Computed values

compound, symmetry, system, lab value, functional, remark, result
calcium cobalt oxide Ca3Co2O6, R-3c, -, "saturation moment per atom = 0.4364 μB (Ca3Co2O6-type chain structure, magnetization)", r2SCAN meta-GGA, the magnetic order is undecided, magnetization 0.38 T; magnetic energy difference ΔE = E_other − E_FM (lowest-energy other order) 0.0 meV per magnetic atom
C14 HfAl2, P6_3/mmc, (11-23) face, -, r2SCAN meta-GGA, -, surface energy σ 1.92 J/m2
Mo3Al8 intermetallic, C2/m, -, "density = 5.049 g/cm³ (monoclinic, phase stable above 1403 K, X-ray)", r2SCAN meta-GGA, -, volumetric mass density 5.10 g/cm3; energy above the convex hull of competing phases -22 meV/atom; cohesive energy (E_coh) 4.52 eV/atom; total density of states (TDOS) at E_F 0.04 per eV per atom
Ti3SnO8, P2, "(001) surface, against: GaAs", -, "HSE06, as a correction to r2SCAN", -, ionization energy (HSE06) 8.23 eV; electron affinity χ calculated with HSE06 4.22 eV
Ga2SbSe, P4/mmm, (001) face, -, r2SCAN+rVV10, -, surface energy σ 0.50 J/m2
calcite-type FeBO3, R-3c, -, -, "r2SCAN+U (on a learned potential's structures, which DFT didn't relax again where its forces were small, with any size correction from that potential's own relaxations)", -, O vacancy migration barrier along the lowest-energy path 1.01 eV
PuNbO4, C2/c, -, density = 8.29 g/cm³ (monoclinic), HSE06 hybrid DFT, -, computed direct band gap 2.91 eV; volumetric mass density 8.42 g/cm3; energy above the convex hull of competing phases -145 meV/atom
La5CuAg4, P4/mmm, -, -, r2SCAN meta-GGA, -, elastic shear modulus 19 GPa; elastic modulus 50 GPa
potassium indium telluride K3In2Te4, P1, -, -, HSE06 hybrid DFT, -, computed direct band gap 1.90 eV; computed SOC-corrected band gap 1.69 eV
strontium tungsten oxide Sr3W2O9, C2/c, (113) face, -, r2SCAN meta-GGA, -, ionization potential 6.90 eV
stannite Cu2CdGeSe4, I-42m, -, "density = 5.707 g/cm³ (stannite, 300 K, X-ray)", r2SCAN+rVV10, -, volumetric mass density 5.73 g/cm3; energy above the convex hull of competing phases 3 meV/atom; cohesive energy (E_coh) 3.45 eV/atom
LuBi(BO3)2, R-3, (10-17) face, -, r2SCAN+rVV10, perhaps lowered by a distortion, surface energy σ 0.83 J/m2
sodium zinc selenide Na2ZnSe2, Ibam, -, -, r2SCAN+rVV10, -, bulk elastic modulus 32 GPa
copper nickel oxide CuNi2O4, C2/m, -, -, r2SCANh, -, formation energy per atom -0.99 eV/atom
ZnBe3Si4N8, P1, no spin, -, r2SCAN meta-GGA, -, formation energy per atom -1.26 eV/atom
copper zirconium bromide Cu2ZrBr6, C2/m, -, -, r2SCAN+rVV10, -, magnetic moment 0.00 μB/atom
MgZn4S5, P3m1, -, -, r2SCAN+rVV10, -, formation energy per atom -1.09 eV/atom
hcp Co, P63/mmc, interstitial He, -, r2SCAN meta-GGA, -, He binding energy (one added atom) -4.40 eV; relaxation volume of one He interstitial 11.8 Å^3; change in total magnetic moment of the cell on adding one He atom 2.19 μ_B
Cu7Ag, Fm-3m, -, -, r2SCAN meta-GGA, -, V/N 12.2 Å³ per atom
Ga3AlSe4, P63mc, "neutral Se vacancy, Se-rich", -, r2SCAN+D4, -, E_f 3.17 eV
Pb8HfTi7O24, Pm-3m, -, -, HSE06 hybrid DFT, -, formation energy per atom -2.35 eV/atom
rhombohedral Bi2Te3, R-3m, -, volume = 33.87 Å³/atom (diffraction), r2SCAN+rVV10, -, V/N 35.2 Å³ per atom
gadolinium tungsten oxide Gd6WO12, R-3, (0001) face, -, r2SCAN+rVV10, -, depth of the conduction band minimum below the vacuum level in semilocal DFT 2.82 eV; VBM depth below vacuum (semi-local functional) 6.03 eV
lanthanum bismuth oxide La3BiO2, I4/mmm, (105) face, -, r2SCAN+rVV10, -, electron work function 2.80 eV